Calculations on tetragonal PbCaBa2O (space group P4/mmm) with SevenNet-l3i5 (machine-learned potential) yield a cell volume per atom of 31.8 Å³ per atom.
With optB88-vdW, we obtain for hexagonal Pb2Au3CuZr3 (space group P-62m) a cell volume per atom of 20.6 Å³ per atom.
Calculations on HgZnSeTe (space group P3m1) with DFT (LDA) yield a cell volume per atom of 27.9 Å³ per atom.
Calculations on orthorhombic GaAl3As2N2 (space group Fmm2) with PET-OMat-S (machine-learned potential) yield a cell volume per atom of 16.3 Å³ per atom.
Calculations on Zr2SnPbH6 (space group Amm2) with DFT-PBE yield a cell volume per atom of 12.5 Å³ per atom.
Calculations on bcc Nb with optB88-vdW yield a cell volume per atom of 18.0 Å³ per atom. Experiment gives Nb (Im-3m) a volume of 18.07 Å³/atom (diffraction).
Calculations on orthorhombic CdMg2CaN2I2 (space group Cmm2) with DFT-PBEsol yield a cell volume per atom of 24.3 Å³ per atom.
Calculations on cubic W2RbO6 (space group Fd-3m) with PET-OMAD-S (machine-learned potential) yield a cell volume per atom of 15.3 Å³ per atom.
Calculations on MnP-type NiSi (space group Pnma) with PET-OMat-S (machine-learned potential) yield a cell volume per atom of 12.1 Å³ per atom. Experimentally, it has a volume of 12.09 Å³/atom (diffraction).
With DFT (LDA), we obtain for triclinic Si5C7 (space group P1) a cell volume per atom of 9.0 Å³ per atom.
With MACE-MPA-0 (machine-learned potential), we obtain for monoclinic ZnMg2Si3N6 (space group Cm) a cell volume per atom of 11.0 Å³ per atom.
Calculations on NiCoAl4 (space group I422) with EAM (force field) (remark: doubtful: it relaxed to a cell whose proportions differ from the given one's by over 8%) yield a cell volume per atom of 15.6 Å³ per atom.
With DFT-r2SCAN, we obtain for Y3Sc2GaN6 (space group P2/m) a cell volume per atom of 13.0 Å³ per atom.
With MACE-MPA-0 (machine-learned potential), we obtain for cubic ordered GaSb0.75As0.25 (space group P-43m) a cell volume per atom of 28.3 Å³ per atom.
Calculations on GaCsS2-mC16 (space group C2/c) with DFT-r2SCAN yield a cell volume per atom of 31.5 Å³ per atom. As measured, it has a volume of 30.83 Å³/atom (diffraction).
With MACE-MPA-0 (machine-learned potential), we obtain for cubic Sn2CaBaO6 (space group Fm-3m) a cell volume per atom of 14.1 Å³ per atom.
Calculations on cubic Si7C (space group P-43m) with GFN1-xTB (tight binding) yield a cell volume per atom of 18.9 Å³ per atom.
Calculations on monoclinic Zr2Nb3N5 (space group C2/m) with DFT-PBE yield a cell volume per atom of 11.3 Å³ per atom.
With DFT-PBE, we obtain for cubic SnCs2I6 (space group Fm-3m) a cell volume per atom of 48.6 Å³ per atom. As measured, it has a volume of 43.67 Å³/atom (293 K, diffraction).
With DFT-PBEsol, we obtain for monoclinic ordered BiSb0.5As0.5 (space group Pm) a cell volume per atom of 30.1 Å³ per atom.
Calculations on orthorhombic Si3Ge2C3 (space group Fmm2) with PET-OMat-S (machine-learned potential) yield a cell volume per atom of 13.4 Å³ per atom.
Calculations on monoclinic Sn2Cd2As3P (space group C2) with DFT-r2SCAN yield a cell volume per atom of 27.6 Å³ per atom.
Calculations on orthorhombic ordered CdTe0.5Se0.5 (space group Pmc21) with PET-OMat-S (machine-learned potential) yield a cell volume per atom of 33.0 Å³ per atom.
Calculations on rhombohedral MgSiN2 (space group R-3m) with DFT-r2SCAN yield a cell volume per atom of 8.4 Å³ per atom.